{"formula": "Cs₄Cl₃F", "sg": "Pm3̄m, No. 221", "xc": "DFT (PBEsol)", "volume [Å³/atom]": 38}
{"formula": "chalcopyrite ZnSnAs₂", "case": "Si at the Zn position (Si_{Zn}), sublattice concentration 1/10", "xc": "HSE06 hybrid DFT", "calculated widest gap near the Fermi level [eV]": 0.453, "calculated gap between filled and empty levels [eV]": 0.000, "measured": "undoped ZnSnAs2 (I-42d): band gap 0.7 eV"}
{"formula": "Nb2 Re1 Se8 W1", "sg": "Pmm2", "case": "neutral rhenium antisite on the selenium site (site 4 of 4), 24 atoms/cell", "xc": "r2SCAN+rVV10", "mean outward shift of the defect site's first shell of neighbours [Å]": -0.082, "largest shift of a host atom [Å]": 0.119}
{"formula": "ZrMo₃S₇Te", "sg": "P3m1, No. 156", "case": "neutral Mo vacancy (V_{Mo}) (site 3 of 3), vs. pure elements, 36 atoms/cell", "xc": "HSE06+D3(BJ)", "remark": "doubtful: it includes the strain energy of another functional's geometry", "formation energy [eV]": 6.8}
{"formula": "V", "case": "(111) film, about 8 Å thick, with Ti for the outermost V", "xc": "DFT-LDA", "density of states within about 0.2 eV of the Fermi level [states/eV per atom]": 1.774, "largest spin moment on one atom [μB]": 0.000}
{"formula": "alpha-PbO₂", "xc": "TM", "volume [Å³/atom]": 14, "measured": "volume 13.49 Å³/atom (diffraction)"}
{"formula": "WS₃", "sg": "Pm3̄m, No. 221", "xc": "PET-OMAD-S (machine-learned potential)", "bulk modulus [GPa]": 100}
{"formula": "PtCl₂Br₂", "sg": "P1̄, No. 2", "case": "S at the Br position (S_{Br}), sublattice concentration 1/14", "xc": "HISS", "calculated widest gap near the Fermi level [eV]": 2.061, "calculated gap between filled and empty levels [eV]": 2.061, "net spin moment of the cell [μB]": 1, "largest spin moment on one atom [μB]": 0.688}
{"formula": "Zr₃Al₂", "sg": "P4₂/mnm, No. 136", "case": "(100) facet, film thickness 7.6 Å", "xc": "vdW-DF2", "work function [eV]": 4.0}
{"formula": "KNaTaNbO₆", "sg": "Pmmm, No. 47", "xc": "SevenNet-0 (machine-learned potential)", "elastic Debye temperature [K]": 600.4}
{"formula": "InGa₅TeSe₅", "sg": "Cm, No. 8", "xc": "r2SCAN+rVV10", "electron effective mass [m_e]": 0.14}
{"formula": "V4Fe4Ir5", "sg": "I4/m", "case": "(100) surface, 14.1 Å film", "xc": "SevenNet-l3i5 (machine-learned potential)", "surface energy [J/m2]": 2.7}
{"formula": "Ba₂AuP", "case": "(110) film, with a thickness of about 8 Å, orientation given in the ordered crystal's own axes", "xc": "HISS", "electron affinity [eV]": 2.4}
{"formula": "SrZrPt₂", "sg": "P4/mmm, No. 123", "case": "(110) facet, film thickness 4.8 Å", "xc": "HSE06 hybrid DFT", "work function [eV]": 2.9}
{"formula": "NaScPb₂O₆", "sg": "R3, No. 146", "case": "In at the Pb position (In_{Pb}) (site 1 of 2), sublattice concentration 1/6", "xc": "HSE06 hybrid DFT", "calculated widest gap near the Fermi level [eV]": 1.027, "calculated gap between filled and empty levels [eV]": 0.448, "net spin moment of the cell [μB]": 1, "largest spin moment on one atom [μB]": 0.300}
{"formula": "Ca₄Sn₂N", "sg": "I4₁/amd, No. 141", "xc": "TM", "remark": "doubtful: it includes the strain energy of another functional's geometry", "formation energy [eV/atom]": -0.8}
{"formula": "CsMgTlTe₂", "sg": "C2/m, No. 12", "case": "(010) facet, film thickness 4.7 Å", "xc": "AM05", "ionization potential [eV]": 3.7}
{"formula": "SrSi2-type BaSi₂", "xc": "HSEsol", "calculated widest gap near the Fermi level [eV]": 0.310, "calculated gap between filled and empty levels [eV]": 0.310, "measured": "BaSi2 (phase not stated): band gap 1.3 eV (indirect, approximate)"}
{"formula": "Hf2NiGe2", "sg": "C2/m", "xc": "r2SCAN meta-GGA", "density of states within about 0.2 eV of the Fermi level [states/eV per atom]": 0.475}
{"formula": "Re2VSe5Te", "sg": "Cm", "xc": "OFR2", "remark": "doubtful: it includes the strain energy of another functional's geometry", "formation energy [eV/atom]": -0.4}
{"formula": "CoPt₅Ni₄", "sg": "P4/mmm, No. 123", "case": "(110) facet, film thickness 3.8 Å", "xc": "AM05", "remark": "doubtful: it includes the strain energy of another functional's geometry", "surface energy [J/m2]": 2.7}
{"formula": "CuSiO₃", "sg": "Pmma, No. 51", "case": "Mo at the Si position (Mo_{Si}), sublattice concentration 1/8", "xc": "r2SCAN+rVV10", "remark": "not the ground state; doubtful", "net spin moment of the cell [μB]": 7.948, "largest spin moment on one atom [μB]": 0.717}
{"formula": "MnRhTe", "sg": "F4̄3m, No. 216", "case": "(110) facet, film thickness 6.4 Å", "xc": "PET-OMat-S (machine-learned potential)", "surface energy [J/m2]": 0.8}
{"formula": "Y₂CoAg", "sg": "P4/mmm, No. 123", "xc": "r2SCAN meta-GGA", "remark": "doubtful: it includes the strain energy of another functional's geometry", "formation energy [eV/atom]": -0.2}
{"formula": "MnPd", "sg": "P4/mmm, No. 123", "xc": "SevenNet-l3i5 (machine-learned potential)", "remark": "not the ground state", "volume [Å³/atom]": 15, "measured": "volume 14.84 Å³/atom (diffraction)"}
{"formula": "HfTi₂Te₆", "case": "neutral Ti vacancy (V_{Ti}) in a sheet, vs. pure elements, 36 atoms/cell", "xc": "r2SCAN+D3(BJ)", "remark": "doubtful", "formation energy [eV]": 4.5}
{"formula": "ZnVF₅", "sg": "C2/c, No. 15", "case": "O at the F position (O_{F}) (site 1 of 3), O doping level: 5%", "xc": "DFT (PBEsol)", "net spin moment of the cell [μB]": 7, "largest spin moment on one atom [μB]": 1.552}
{"formula": "hexagonal perovskite BaNiO₃", "xc": "DFT (PBEsol)", "lattice constant a [Å]": 5.585, "lattice constant c [Å]": 4.778, "measured": "a = 5.625, c = 4.82 Å (powder X-ray diffraction)"}
{"formula": "K₂H₂VOF₅", "sg": "C2/c, No. 15", "case": "Ti at the vanadium position (Ti_{V}), sublattice concentration 1/4", "xc": "r2SCAN meta-GGA", "substitution energy [eV]": -1.4}
{"formula": "Ba2Mn3As2O2", "sg": "I4/mmm", "case": "(100) surface, 7.8 Å film", "xc": "DFT (PBEsol)", "remark": "not the ground state", "work function [eV]": 3.1}
{"formula": "In₃Ga₅P₅As₃", "sg": "Pmm2, No. 25", "xc": "DFT (PBEsol)", "calculated widest gap near the Fermi level [eV]": 0.521, "calculated gap between filled and empty levels [eV]": 0.521}
{"formula": "Rb₄CdP₂", "sg": "R3̄m, No. 166", "case": "Si at the P position (Si_{P}), sublattice concentration 1/8", "xc": "r2SCAN meta-GGA", "substitution energy [eV]": 2.2}